Calculated properties

Within r2SCAN+U, Fe₁₀CoMg₄O₂₀ [C2/c] is found to have a volume of 11 Å³/atom.
Ag3VO4 [C2/c] was studied in r²SCAN, where its volume equals 14 Å³/atom. When Ag3VO4 (C2/c) is measured, the volume is 14.55 Å³/atom (153 K, diffraction).
Within r2SCAN+U, VSi₂B₂O₈ [P3̄] is found to have a volume of 10 Å³/atom.
Mn₂NiLaN₃ [Cmcm] was studied in r²SCAN, where its volume equals 12 Å³/atom.
Cu₃TiSi₃ [P1̄] was studied in r²SCAN, where its volume equals 13 Å³/atom.
MoInMnO₄ [Imma] was studied in r2SCAN+U, where its volume equals 13 Å³/atom.
Co2Pd7Te6 [C2] was studied in r²SCAN, where its volume equals 21 Å³/atom.
Within r2SCAN+U, In₃NiO₆ [P1̄] is found to have a volume of 12 Å³/atom.
GaYSr₂O₅ [P2₁/c] was studied in r2SCAN+U, where its volume equals 15 Å³/atom.
WSc [Fd3̄m] was studied in r²SCAN, where its volume equals 18 Å³/atom.
Ti3Ta2C4 [C2/m] was studied in r²SCAN, where its volume equals 12 Å³/atom.
Within r²SCAN, CrLu₃Pr₃SbTe [Pnnm] is found to have a volume of 30 Å³/atom.